Simulation summary

vacancy-ordered double perovskite cesium hexachlorotitanate
functional: HSE06
calculated bandgap: 3.61 eV
expt.: Cs2TiCl6 (Fm-3m): optical gap 2.54 eV (film, optical absorption onset)

CsMgSbBr₆ (space group P312)
functional: LDA
remark: without LO-TO splitting
highest optical phonon frequency at Γ: 261 cm-1

YSc₂Ga₂N₅ (space group I4/mmm)
functional: LDA
remark: doubtful: the gap is so narrow that the bands may be crossed or inverted
calculated bandgap: 0.02 eV

HfZr₅In₃N₃ (space group Cm)
functional: PET-OMat-S (machine-learned potential)
remark: without LO-TO splitting
highest optical phonon frequency at Γ: 495 cm-1